First-principles data

- Hf2Ge [I4/mcm], -0.5% uniaxial strain along [110]: DFT (LDA) volume 18.3 Å³/atom
- Cs2PoBrCl5 [I4mm], +2% biaxial strain in the (100) plane: PET-MAD-S 1.6 (machine-learned potential) volume 34.9 Å³/atom
- Cu$_2$SnO$_3$ [Imm2, No. 44]: PET-MAD-S 1.6 (machine-learned potential) volume 12.8 Å³/atom
- LaNiO$_3$ [R$\bar{3}$c, No. 167]: r2SCAN+rVV10 volume 11.1 Å³/atom [lab value: volume = 11.25 Å³/atom (diffraction)]
- C15 TaV$_2$ [Fd$\bar{3}$m, No. 227]: HISS volume 14.6 Å³/atom [lab value: volume = 15.29 Å³/atom (diffraction)]
- AuCu5Sn2 [I4/mmm]: DFT (r2SCAN) volume 15.0 Å³/atom
- zincblende GaAs: bond-order (force field) volume 22.7 Å³/atom [lab value: volume = 22.59 Å³/atom (diffraction)]
- HgZnCdSe$_3$ [Cc, No. 9], +1% axial strain in the [010] direction: PET-OMat-S (machine-learned potential) volume 28.0 Å³/atom